| Formula | Space group | Case | Method | Theoretical band gap [eV] | measured |
|---|---|---|---|---|---|
| ZrNi6Al | P4/mmm | at 4 GPa | WC | 0.0 | - |
| HfSn2 | Cmcm | - | LDA | 0.0 | - |
| HfTiN2 | Pmma | on the lattice of HfMoN2 | HSE06 | 0.0 | - |
| CuBS2 | I-42d | +3% equibiaxial strain in (110) | evGW0@r2SCAN | 2.6 | unstrained CuBS2 (I-42d): band gap = 3.61 eV (powder, UV-Vis diffuse reflectance) |